Compound, Symmetry, Case, Theory, Remark, Result, experiment
orthorhombic Hf2TiAlC4, "Pmmm, #47", -, DFT-r2SCAN, -, e-ph coupling constant 0.580; electron mean free path λ (300 K) 6.166 nm, -
WRuIrCo, Pmmm, -, DFT-r2SCAN, -, e-ph coupling constant 0.265; electron mean free path λ (300 K) 13.97 nm, -
cubic PdGeTe, "F-43m, #216", -, DFT-r2SCAN, -, e-ph coupling constant 0.131; electron mean free path λ (300 K) 20.40 nm, -
Zr2LiS4, P2/m, -, DFT-PBEsol, -, e-ph coupling constant 0.453; electron mean free path λ (300 K) 3.828 nm, -
cubic Pd2InAl, "Fm-3m, #225", -, DFT-r2SCAN, doubtful: two programs disagree under PBEsol, e-ph coupling constant 0.556, -
orthorhombic TaMoAs2, "Imm2, #44", "ε_biax = +2% in the (100) plane, all other strains zero", DFT-r2SCAN, -, e-ph coupling constant 0.320; electron mean free path λ (300 K) 6.951 nm, -
cubic Ti6PtAu, "Pm-3, #200", -, DFT-PBEsol, -, e-ph coupling constant 0.404; electron mean free path λ (300 K) 3.168 nm, -
cubic Li3Zn, "Fm-3m, #225", -, DFT-PBEsol, doubtful: two programs disagree under PBEsol, e-ph coupling constant 0.771, -
orthorhombic PdTe, "Cmcm, #63", -, DFT-r2SCAN, -, e-ph coupling constant 0.340; electron mean free path λ (300 K) 9.240 nm, "PdTe (P63/mmc): electron–phonon coupling constant = 0.7 (polycrystal, by McMillan's formula, McMillan formula from Tc and a Debye temperature of 200 K)"
Ca2Ag3, Immm, on the lattice of Ca2Pd3, DFT-PBEsol, -, e-ph coupling constant 0.306; electron mean free path λ (300 K) 9.717 nm, -
orthorhombic LaNi3Zn2, "Cmmm, #65", -, DFT-r2SCAN, -, e-ph coupling constant 0.354; electron mean free path λ (300 K) 5.549 nm, -
orthorhombic AlNiCu2, "Pmm2, #25", constrained to the IrNiCu2 lattice, DFT-PBEsol, -, e-ph coupling constant 0.224; electron mean free path λ (300 K) 14.67 nm, -
cubic ScAgZn2, "F-43m, #216", -, DFT-r2SCAN, -, e-ph coupling constant 0.454; electron mean free path λ (300 K) 6.346 nm, -
orthorhombic Ta4WMoAg2, "Amm2, #38", -, DFT-r2SCAN, -, e-ph coupling constant 0.566; electron mean free path λ (300 K) 3.153 nm, -
cubic HfTiMoZn, "F-43m, #216", -, DFT-r2SCAN, -, e-ph coupling constant 0.825; electron mean free path λ (300 K) 2.665 nm, -
cubic Sc2RuPd, "Fm-3m, #225", -, DFT-PBEsol, -, e-ph coupling constant 0.077; electron mean free path λ (300 K) 33.33 nm, -
Zr3Nb3C4, C2, -, DFT-r2SCAN, -, e-ph coupling constant 0.760; electron mean free path λ (300 K) 1.958 nm, -
orthorhombic OsB2, Pmmn, at 3 GPa, DFT-PBEsol, -, e-ph coupling constant 0.462; electron mean free path λ (300 K) 6.829 nm, "OsB2 (Pmmn) at ambient pressure: electron–phonon coupling constant = 0.5 (by McMillan's formula, inverted McMillan formula)"
ZrSe, Cmcm, -, DFT-PBEsol, -, e-ph coupling constant 0.403; electron mean free path λ (300 K) 10.19 nm, -
orthorhombic La2Ir2Ag, "Immm, #71", constrained to the La2Ir2Cu lattice, DFT-PBEsol, -, e-ph coupling constant 0.672; electron mean free path λ (300 K) 3.460 nm, -
triclinic AgAl7, "P-1, #2", -, DFT-r2SCAN, -, e-ph coupling constant 0.473; electron mean free path λ (300 K) 13.22 nm, -
cubic Al3Sn, "Pm-3m, #221", -, DFT-r2SCAN, -, e-ph coupling constant 0.901; electron mean free path λ (300 K) 8.740 nm, -
fcc Pt, -, -, DFT-r2SCAN, -, e-ph coupling constant 0.680; electron mean free path λ (300 K) 5.098 nm, "electron–phonon coupling constant = 0.6 (empirical, from tunnelling, Tc and specific heat)"
MgScIrPt, F-43m, -, DFT-r2SCAN, -, e-ph coupling constant 0.083; electron mean free path λ (300 K) 37.41 nm, -
cubic MgZrCuAg, "F-43m, #216", constrained to the MgZrAuAg lattice, DFT-r2SCAN, -, e-ph coupling constant 0.333; electron mean free path λ (300 K) 7.192 nm, -
Sr2GaSn, Amm2, -, DFT-PBEsol, doubtful, e-ph coupling constant 0.225; electron mean free path λ (300 K) 6.415 nm, -
cubic LaScAl2, "Fm-3m, #225", -, DFT-r2SCAN, -, e-ph coupling constant 0.290; electron mean free path λ (300 K) 7.606 nm, -
orthorhombic TaMoCN, "Pmn21, #31", -, DFT-r2SCAN, -, e-ph coupling constant 0.503; electron mean free path λ (300 K) 4.809 nm, -
orthorhombic Pd3Ag, "Cmmm, #65", -, DFT-r2SCAN, -, e-ph coupling constant 0.257; electron mean free path λ (300 K) 11.60 nm, -
orthorhombic Ta3W4Nb, "Pmm2, #25", -, DFT-r2SCAN, -, e-ph coupling constant 0.951; electron mean free path λ (300 K) 2.022 nm, -
orthorhombic BaZnAuGa2, "Imm2, #44", -, DFT-r2SCAN, -, e-ph coupling constant 0.626; electron mean free path λ (300 K) 5.813 nm, -
orthorhombic TiMoNi, "Fmmm, #69", -, DFT-r2SCAN, -, e-ph coupling constant 0.584; electron mean free path λ (300 K) 2.401 nm, -